Formula  Space group  System  Functional  Remark  Result  expt.
Au2Pt  P-3m1, #164  -  HSE06  -  lowest zone-centre optic mode frequency (negative when imaginary) 49.33 cm⁻¹  -
TiSi2C3  P3m1, #156  -  MS0  doubtful  hole effective mass (harmonic mean over directions) 0.827 m_0  -
GaInAuCa  C2/m, #12  at 1.5 GPa  PET-OMat-S (machine-learned potential)  -  lowest zone-centre optic mode frequency (negative when imaginary) 59.85 cm⁻¹  -
Sr2FeAgO6  R-3  -  WC  -  volume 12.2 A^3/atom  -
Ni2PdIrSi2  P4mm, #99  -  SevenNet-l3i5 (machine-learned potential)  -  VRH shear modulus G 57.43 GPa; VRH-averaged elastic modulus E 160.1 GPa; c11 306.9 GPa; c12 233.5 GPa; c13 198.8 GPa; c33 383.2 GPa  -
RuTi2Zr2  R-3m, #166  -  HSE06  without LO-TO splitting  maximum zone-center phonon frequency (no LO-TO splitting) 264 cm⁻¹  -
ordered Mg0.25Cd0.25Hg0.25Zn0.25S  Pm, #6  -  PBEsol  -  B0 64 GPa  -
GaTi2N  R-3m, #166  -  TM  -  density of states N(E) averaged over approximately EF ± 0.2 eV 0.403 states/eV per atom; Fermi-surface average of vF 3.529 10⁵ m/s  -
Mg3GeSe4  I-42m, #121  -  PBEsol  without LO-TO splitting  maximum zone-center phonon frequency (no LO-TO splitting) 280 cm⁻¹  -
AlCuCa  P-62m, #189  -  HSE06  -  formation enthalpy -0.23 eV atom⁻¹  -
Sr4AsBiO  I4mm, #107  -  PBEsol  -  lowest zone-centre optic mode frequency (negative when imaginary) 60.08 cm⁻¹  -
Al2CuTa  P4/mmm, #123  -  r2SCAN  -  density 8.444 g cm⁻³; mean NN distance 2.730 angstrom; cell parameter a 3.940 angstrom; c-axis lattice parameter 3.782 angstrom; average nearest-neighbor distance at the 12-coordinate Al site 2.749 angstrom  -
ordered Sn0.25Si0.75  R-3m, #166  +3% biaxial strain in (0001), no Poisson relaxation  HSE12s  -  theoretical bandgap energy 0.55 eV  -
Cr2MnMo3V6  Cmmm, #65  +2.4% [010] uniaxial strain  SCAN+rVV10  -  density of states N(E) averaged over approximately EF ± 0.4 eV 0.749 states/eV per atom  -
ordered Ga1.5Al0.5NP  Cmm2, #35  -  PET-OMAD-S (machine-learned potential)  -  formation enthalpy -0.41 eV atom⁻¹  -
In2Cu2Co  P3m1, #156  at 16 GPa  MACE-MPA-0 (machine-learned potential)  -  lowest zone-centre optic mode frequency (negative when imaginary) 102.8 cm⁻¹  -
TiWSe3Te  P3m1, #156  -  HISS  -  theoretical bandgap energy 0.00 eV  -
zircon-type VLuO4  I4_1/amd, #141  at 6 GPa  optB88-vdW  -  theoretical bandgap energy 2.86 eV  VLuO4 (I41/amd): optical gap = 3.76 eV (at an unstated temperature, by optical absorption, on a single crystal)
MnBaSO  P2_1/m, #11  (010)-plane biaxial strain: -1%  HSE06  -  theoretical bandgap energy 3.13 eV  -
RbNaZn2P2  P4mm  -  r2SCAN  -  volume 22.8 A^3/atom  -
ordered In0.8Al0.2As  R3m, #160  -  r2SCAN  -  volume 27.3 A^3/atom  -
MgSiSb2  Cm  -  LDA  -  volume 29.7 A^3/atom  -
Ti2LaNaO6  R3, #146  -  PBEsol  -  hole effective mass (harmonic mean over directions) 2.485 m_0; VRH shear modulus G 37.13 GPa; VRH-averaged elastic modulus E 103.1 GPa; c11 287.0 GPa; c12 134.9 GPa  -
NaRbTe  P4/nmm, #129  -  PBEsol  -  conduction-band effective mass 0.21 m_0  -
ZnRhV  P4/nmm, #129  (001)-plane biaxial strain: -2%  r2SCAN  -  strain energy 9.020 meV per atom; mean in-plane stress (negative in compression) -5.358 GPa  -
Bi3SbTe4S2  Pm, #6  -  HSE06+D3(BJ)  -  hole effective mass (harmonic mean over directions) 0.083 m_0; mixing energy relative to Bi2Te2S and Sb2Te2S in the R-3m structure 2.221 meV per atom  -
SrInN  P4/nmm  -  r2SCAN+SOC  -  density of states N(E) averaged over approximately EF ± 0.4 eV 0.152 states/eV per atom  -
CsLiHfBr4Cl2  C2  -  r2SCAN  without LO-TO splitting  maximum zone-center phonon frequency (no LO-TO splitting) 292 cm⁻¹  -
Li3N  Pm-3m, #221  uniaxially strained by +3% along [001], zero transverse strain  r2SCAN0  -  theoretical bandgap energy 2.54 eV  unstrained Li3N (P6/mmm): band gap = 2.2 eV (300 K)
Sr2Y2CuAgSe6  Amm2  -  MVS  -  conduction-band effective mass 0.66 m_0  -
HfPtPdCu  I-4m2  +2.4% biaxial strain in the (001) plane  optB88-vdW  -  lowest zone-centre optic mode frequency (negative when imaginary) 112.2 cm⁻¹  -
MgCd2SSe2  Immm  -  optB88-vdW  doubtful: it includes the strain energy of another functional's geometry  formation enthalpy -0.83 eV atom⁻¹  -